ZnAg₂SiS₄ (space group #7), zinc-site indium (In_Zn), 1-in-4 replacement | DFT-HSE06 | calculated widest gap near the Fermi level 1.534 eV | calculated gap between filled and empty levels 0.488 eV | net spin moment of the cell 1 μB | largest spin moment on one atom 0.245 μB [lab value: undoped ZnAg2SiS4 (monoclinic, Pc): band gap 3.28 eV (direct)]
chalcopyrite AlAgS₂ | r2SCANh | calculated widest gap near the Fermi level 3.206 eV | calculated gap between filled and empty levels 3.206 eV [lab value: band gap 3.19 eV (single crystal, 300 K, thermoreflectance)]
MgIn2Se4 (space group P-42m), Br substituting for Se, 1 in 16 | DFT-r2SCAN | calculated widest gap near the Fermi level 1.452 eV | calculated gap between filled and empty levels 0.000 eV
RbLi2SbBr6 (space group R-3), Pb substituting for Sb, 1 in 4 | DFT-HSE06 | calculated widest gap near the Fermi level 3.067 eV | net spin moment of the cell 1 μB | largest spin moment on one atom 0.187 μB
Al₂TiBr₈ (space group #15), aluminum-site silicon (Si_Al), 1-in-8 replacement | DFT-r2SCAN (remark: doubtful: the result may have an error that comes from the set-up or the analysis) | calculated widest gap near the Fermi level 0.645 eV
orthorhombic CuGeO₃, oxygen-site arsenic (As_O) (3-fold site), 1-in-18 replacement | HSE06+D3(BJ) (remark: not the ground state; doubtful) | calculated widest gap near the Fermi level 1.337 eV [lab value: undoped CuGeO3 (Pmma): optical gap 3.5 eV (roughly, at an unstated temperature, from the absorption edge)]
GaSc₃N₄ (space group #12) | BLYP | calculated widest gap near the Fermi level 0.675 eV | calculated gap between filled and empty levels 0.675 eV
Sn₂Pb₆Se₇Te (space group #6), neutral tin antisite on the lead site (Sn_Pb) (site 3 of 6), supercell size: 32 atoms | DFT-HSE06 | calculated widest gap near the Fermi level 0.559 eV | calculated gap between filled and empty levels 0.559 eV
BiSrAsO₅ (space group #2), oxygen-site sulfur (S_O) (site 5 of 5), 1-in-30 replacement | DFT-HSE06 | calculated widest gap near the Fermi level 4.429 eV | calculated gap between filled and empty levels 4.429 eV
Mo₂W₂STe₇ (space group #156), neutral tellurium monovacancy (V_Te) (site 6 of 7), supercell size: 36 atoms | TPSSh | calculated widest gap near the Fermi level 0.512 eV | calculated gap between filled and empty levels 0.512 eV | net spin moment of the cell 2 μB | largest spin moment on one atom 0.668 μB
NbLi₃O₄ (space group #217), oxygen-site arsenic (As_O) (next to 5 Li and 1 Nb), 1-in-16 replacement | RS-DDH (remark: doubtful) | calculated widest gap near the Fermi level 2.461 eV
Ag₃AsS₄ (space group #31), silver-site gallium (Ga_Ag) (site 1 of 2), 1-in-12 replacement | optB86b-vdW (remark: doubtful) | calculated widest gap near the Fermi level 0.657 eV
AgTlI2 (space group I4/mcm), neutral Li interstitial, 32-atom cell | DFT-HSE06 | calculated widest gap near the Fermi level 2.242 eV | calculated gap between filled and empty levels 0.000 eV
ZrO₂ (space group #29), zirconium-site silver (Ag_Zr), 1-in-8 replacement | DD-r2SCANH | calculated widest gap near the Fermi level 2.920 eV | calculated gap between filled and empty levels 2.859 eV | net spin moment of the cell 1 μB | largest spin moment on one atom 0.516 μB [lab value: undoped ZrO2 (phase not stated): band gap 5.6 eV]
IrCa₄O₆ (space group #167), iridium-site niobium (Nb_Ir), 1-in-4 replacement | r2SCAN+rVV10 | calculated widest gap near the Fermi level 1.834 eV | calculated gap between filled and empty levels 0.000 eV
HgIn4P4S (space group R3m), As substituting for S, 1 in 4 | DFT-HSE06 (remark: doubtful: a missing or small moment may come from starting with too little spin, or none) | calculated widest gap near the Fermi level 0.954 eV | net spin moment of the cell 0.000 μB | largest spin moment on one atom 0.000 μB
SnCd₂O₄ (space group #55), cadmium-site hafnium (Hf_Cd), 1-in-8 replacement | DFT-PBEsol | calculated widest gap near the Fermi level 0.431 eV | calculated gap between filled and empty levels 0.000 eV
WO₃ (space group #113) | DFT-HSE06 | calculated widest gap near the Fermi level 2.513 eV | calculated gap between filled and empty levels 2.513 eV [lab value: WO3 (monoclinic, P21/c): band gap 2.8 eV]
TiZr₃O₈ (space group #215) | TASK | calculated widest gap near the Fermi level 4.334 eV | calculated gap between filled and empty levels 4.334 eV
EuI2 (space group Pbca) | HISS | calculated widest gap near the Fermi level 3.993 eV | calculated gap between filled and empty levels 3.993 eV | largest spin moment on one atom 6.983 μB
K₃H₂F (space group #139), neutral hydrogen monovacancy (V_H), supercell size: 30 atoms | r2SCAN+rVV10 | calculated widest gap near the Fermi level 2.505 eV | calculated gap between filled and empty levels 1.071 eV
Zn₃Mg₂S₄Se (space group #119), sulfur-site phosphorus (P_S) (next to 4 Zn), 1-in-12 replacement | DFT (LDA) | calculated widest gap near the Fermi level 1.951 eV | calculated gap between filled and empty levels 0.000 eV
FrCuCl3 (space group C2/c) | SOGGA | calculated widest gap near the Fermi level 3.057 eV | calculated gap between filled and empty levels 0.415 eV
Cs3LaI6 (space group P42/m), Br substituting for I (5-fold site), 1 in 24 | DFT-HSE06 | calculated widest gap near the Fermi level 4.377 eV | calculated gap between filled and empty levels 4.377 eV